Calculated properties

## post-perovskite NaZnF3 (Cmcm)
DFT-r2SCAN results
cell volume per atom: 11.3 Å³/atom
measured: NaZnF3 (Pnma): volume 11.72 Å³/atom (293 K, diffraction)

## PtIn (P2₁3)
DFT-r2SCAN results
cell volume per atom: 18.0 Å³/atom

## Th₂PtSnGe₂ (Imm2)
r2SCAN+rVV10 results
cell volume per atom: 23.5 Å³/atom

## LiCd₇PdRh₁₅O₃₂ (R3m)
DFT-r2SCAN results
cell volume per atom: 12.1 Å³/atom